{"formula": "Co2PtNi", "sg": "Pmmm, No. 47", "xc": "r2SCAN meta-GGA", "average volume per atom [Å³ per atom]": 12.1}
{"formula": "Mg3TaAu4", "sg": "P4/mmm, No. 123", "xc": "OFR2", "average volume per atom [Å³ per atom]": 17.0}
{"formula": "Ni2Cu4Al9", "sg": "P-3m1, No. 164", "case": "at 15 GPa", "xc": "r2SCAN meta-GGA", "average volume per atom [Å³ per atom]": 12.9}
{"formula": "Pb2MoO5", "sg": "I4mm, No. 107", "xc": "HSE06 hybrid DFT", "average volume per atom [Å³ per atom]": 19.5, "measured": "Pb2MoO5 (C2/m): volume 17.19 Å³/atom (293 K, diffraction)"}
{"formula": "cubic KTaO3", "xc": "MACE-MPA-0 (machine-learned potential)", "average volume per atom [Å³ per atom]": 13.1, "measured": "volume 12.69 Å³/atom (298 K, diffraction)"}
{"formula": "VWZr2C4", "sg": "R-3m, No. 166", "xc": "r2SCAN meta-GGA", "average volume per atom [Å³ per atom]": 11.2}
{"formula": "CaY3In8", "sg": "R3m", "xc": "r2SCAN meta-GGA", "average volume per atom [Å³ per atom]": 25.5}
{"formula": "Na2LiFeH6", "sg": "P-3m1", "case": "spins parallel", "xc": "vdW-DF-cx", "average volume per atom [Å³ per atom]": 10.9}